{"compound": "lithium lanthanum bismuth sulfide Li2LaBiS4", "space_group": "No. 10", "method": "LDA", "mean atomic volume [A^3/atom]": 21}
{"compound": "3R-MoS2", "experimental value": "volume = 17.73 Å³/atom (diffraction)", "method": "HSE06+D3(BJ)", "mean atomic volume [A^3/atom]": 17}